tetragonal CoNi₂Cu₂Al₅ (space group P4mm) | DFT (PBEsol) | calculated band-gap energy 0.00 eV
tetragonal Rh₄Ni₅ (space group I4/mmm) | rMS-RPBEl | total magnetic moment per atom 0.66 Bohr magnetons per atom
Sb2AsS2 (space group C2/m), +1.5% biaxial strain in the (001) plane | rVV10 | volume 26.1 A^3/atom; vs experimental value: unstrained Sb2AsS2 (C2/m): volume = 24.04 Å³/atom (diffraction)
tetragonal YGe₂ (space group I4₁/amd) | GAM | average DOS within approximately ±0.2 eV of the Fermi level 0.401 states/eV per atom
cubic SiCl₄ (space group I4̄3m) | PET-OMat-S+D3(BJ) (machine-learned potential) | bulk modulus B 4 GPa
orthorhombic Cu₄InSn₂Sb (space group Pmm2) | PET-OMat-S (machine-learned potential) | heat of formation 0.04 eV/atom
SrCaSiO4 (space group Cmcm) | hybrid DFT (HSE06) | electron effective mass m* 0.57 m_0
monoclinic La₄FeCuCo₂Ge₈ (space group Cm), -3% biaxial strain in the (001) plane | DFT (LDA) | average DOS within approximately ±0.4 eV of the Fermi level 0.560 states/eV per atom